Computed values

Bi$_4$O$_4$TeS (#129), 2 + 2 superlattice; DFT-PBE; volume per atom: 19.6 Å^3/atom
ordered Si$_{0.5}$Ge$_{0.5}$O$_2$ (#216), 1 + 1 superlattice; rigid-ion Morse (force field); volume per atom: 18.9 Å^3/atom
Li4Ag2BiSb (P-4m2), 2 + 2 superlattice; DFT-PBEsol; volume per atom: 18.3 Å^3/atom
Hf$_2$C (#136); DFT-PBE; volume per atom: 16.4 Å^3/atom
TiNbCN (P3m1); DFT-r2SCAN; volume per atom: 10.4 Å^3/atom
CdSO4 (Cmcm); DFT-PBE; volume per atom: 13.9 Å^3/atom [expt.: CdSO4 (Pmn21): volume = 12.12 Å³/atom (diffraction)]
CoIr (#187), 1 + 1 superlattice; DFT-PBEsol (remark: not the ground state); volume per atom: 12.5 Å^3/atom
Pd$_2$PbGe (#31); DFT (LDA); volume per atom: 17.8 Å^3/atom
CuAu-ordered Al$_{0.5}$Ga$_{0.5}$N, 1 + 1 superlattice; DFT-PBEsol; volume per atom: 10.9 Å^3/atom
ordered PdGe$_{0.5}$Si$_{0.5}$ (#31); MACE-MPA-0 (machine-learned potential); volume per atom: 15.5 Å^3/atom
NbMoS$_4$ (#8); GFN1-xTB (tight binding) (remark: doubtful: it relaxed to a cell whose proportions differ from the given one's by over 8%); volume per atom: 16.5 Å^3/atom
ordered SnTe0.25S0.25Se0.5 (P4/mmm), (3,3) superlattice; DFT-PBEsol (remark: doubtful: differences from other cells or methods may come from unequal k-meshes, smearings or other settings); volume per atom: 28.2 Å^3/atom
RuPtNi$_2$Si$_4$ (#6), 2 + 2 superlattice; DFT-PBE; volume per atom: 13.5 Å^3/atom
HfTiSi2C4 (P3m1), 1 + 1 superlattice; MACE-MPA-0+D3(BJ) (machine-learned potential); volume per atom: 12.3 Å^3/atom
Y6AlGaC2 (R-3m), 2 + 2 superlattice; SevenNet-l3i5 (machine-learned potential); volume per atom: 23.3 Å^3/atom
AgCuIn$_2$Se$_2$S$_2$ (#81), 2 + 2 superlattice; AM05; volume per atom: 24.6 Å^3/atom
ZnGeAsP (#81), 2 + 2 superlattice; DFT-PBE; volume per atom: 21.9 Å^3/atom
ordered Mo$_{0.5}$W$_{0.5}$O$_3$ (#25), 3 + 3 superlattice; SevenNet-0 (machine-learned potential); volume per atom: 14.5 Å^3/atom
ordered Hf$_{0.5}$Ti$_{0.5}$Si (#26), 3 + 3 superlattice; CHGNet 0.3.0 (machine-learned potential); volume per atom: 16.1 Å^3/atom
TaVNb$_2$As$_2$P$_2$ (#31), 2 + 2 superlattice; DFT-PBEsol; volume per atom: 15.7 Å^3/atom
Co2GeSi (Pmn21); PET-OMat-S (machine-learned potential); volume per atom: 12.5 Å^3/atom
NbMoSe$_2$S$_2$ (#156), 4 + 4 superlattice; DFT (LDA); volume per atom: 18.9 Å^3/atom
Ta$_2$Nb$_4$C$_3$N$_3$ (#7), 2 + 2 superlattice; DFT-PBE; volume per atom: 11.2 Å^3/atom
Be$_2$YNbGe$_2$ (#164); DFT-PBE; volume per atom: 15.7 Å^3/atom